Simulation summary

At the HSE06 level, orthorhombic Sc₃InAl₂N₆ (Amm2) (ε_[010] = -1.2%, uniaxial) shows a maximum first-shell bond length around nitrogen of 2.364 angstrom and a mean lateral strain ε_lat of 0.322 %. According to PET-OMat-S (machine-learned potential), B4BiAsSb2 (Amm2) (+1.6% biaxial strain in the (001) plane) has a mean atomic volume of 18 Å³ per atom. At the r2SCAN level, W3CrO12 (Cm) (+3% biaxial strain in the (001) plane) shows a lattice constant a of 10.99 angstrom, a lattice parameter b of 11.03 angstrom, a length of lattice vector c of 3.730 angstrom, a volumetric mass density of 5.843 g/cc, a mean NN distance of 1.759 angstrom and a min. W–1NN distance of 1.744 angstrom. According to PET-OMat-S (machine-learned potential), monoclinic CoPb (C2/m) has a mean atomic volume of 18 Å³ per atom. At the r2SCAN level, alpha-chromium (shear strain of +2.25% between the [001] and [110] directions) shows a density of states N(E) averaged over approximately EF ± 0.2 eV of 0.620 states/eV per atom, a mean magnitude of the group velocity on the Fermi surface of 5.638 10⁵ m/s and a total energy per atom referenced to zero strain of 1.392 meV per atom. According to SevenNet-l3i5 (machine-learned potential), hexagonal ZrRhGa (P6₃/mmc) (remark: without LO-TO splitting) has a highest-frequency Γ mode without LO–TO splitting of 220 cm-1. According to r2SCAN, monoclinic Ti₄CoNiAl₅ (Pm) (biaxial ε∥ = -1%, (010) plane) has a lattice constant a of 6.731 angstrom, a lattice parameter b of 2.992 angstrom, a length of lattice vector c of 8.276 angstrom, a volumetric mass density of 4.436 g/cc, a mean NN distance of 2.490 angstrom and a min. Ni–1NN distance of 2.428 angstrom. At the PBEsol level, TiRuRhAl (F-43m) shows a density of states N(E) averaged over approximately EF ± 0.2 eV of 0.070 states/eV per atom. At the PET-MAD-S 1.6 (machine-learned potential) level, Ca2Au2Cd3 (C2/m) shows a G_Hill of 21.78 GPa, a Young's modulus (Voigt–Reuss–Hill average) of 57.87 GPa, a Poisson's ratio (Voigt–Reuss–Hill average) of 0.329, a longitudinal sound velocity vl (polycrystalline) of 3.214 km s⁻¹, a transverse acoustic velocity vT in polycrystalline form of 1.624 km s⁻¹ and a θD from elastic constants of 189.8 K. According to PET-OMAD-S (machine-learned potential), Ge4SnSTe4 (R-3m) has a G_Hill of 28.37 GPa, a Young's modulus (Voigt–Reuss–Hill average) of 72.12 GPa, an elastic modulus C11 of 87.58 GPa, an elastic modulus C12 of 27.63 GPa, an elastic modulus C13 of 42.42 GPa and an elastic modulus C33 of 72.26 GPa. According to PBEsol+SOC, hexagonal CaMgPH (P6₃mc) has a computed direct gap Eg,dir of 2.321 eV. According to WC, monoclinic Hf₂Co₃Ni₄ (C2/m) has a density of states N(E) averaged over approximately EF ± 0.2 eV of 0.959 states/eV per atom, an electron spin polarization in an energy window around EF of -27.85 % and a largest on-site spin moment of 1.054 μB. At the r2SCAN level, hexagonal AgAuAl₂O₄ (P6̄m2) shows a mean atomic volume of 11 Å³ per atom. At the PBEsol level, tetragonal Mo₃P₂ (P4/mbm) (remark: without LO-TO splitting) shows a highest-frequency Γ mode without LO–TO splitting of 419 cm-1. According to PET-OMAD-S (machine-learned potential), Rh10HfGe5 (Pm) has a G_Hill of 68.18 GPa, a Young's modulus (Voigt–Reuss–Hill average) of 183.4 GPa, a Poisson's ratio (Voigt–Reuss–Hill average) of 0.345, a longitudinal sound velocity vl (polycrystalline) of 4.979 km s⁻¹, a transverse acoustic velocity vT in polycrystalline form of 2.424 km s⁻¹ and a θD from elastic constants of 336.0 K. According to r2SCAN, cubic Tl₃PoF (Pm3̄m) has a mean atomic volume of 30 Å³ per atom. At the LDA+SOC level, cubic Rh₇Ag (Fm3̄m) shows an E_f of 0.2 eV atom⁻¹. According to LDA (VWN), rhombohedral SnSi₂C₂ (R3m) has a computed bandgap of 0.0 eV. At the HSE06 level, tetragonal MoPt₂Cd (P4/mmm) shows an E_f of -0.4 eV atom⁻¹. According to vdW-DF-C09, monoclinic ordered CaBiO₂I₀.₂₅Br₀.₇₅ (Cm) (biaxial ε∥ = -1%, (010) plane) has a computed bandgap of 3.0 eV. According to PBEsol, Ba2SrTi3O9 (Amm2) (-4.5% biaxial strain in the (010) plane) has a mean atomic volume of 12 Å³ per atom. At the HSE06 level, orthorhombic ordered Rb₀.₅K₀.₅CO (Cmcm) (uniaxial [010] strain of +3%, laterally clamped) (remark: doubtful) shows a direction-averaged hole mass mh (harmonic mean) of 2.814 mₑ. At the WC level, hexagonal germanium dioxide (P6₃22) shows a mean atomic volume of 17 Å³ per atom. Experiment gives GeO2 (P42/mnm) a volume of 9.26 Å³/atom (diffraction). At the HSE06 level, LaRuZn4 (F-43m) shows an E_f of -0.2 eV atom⁻¹.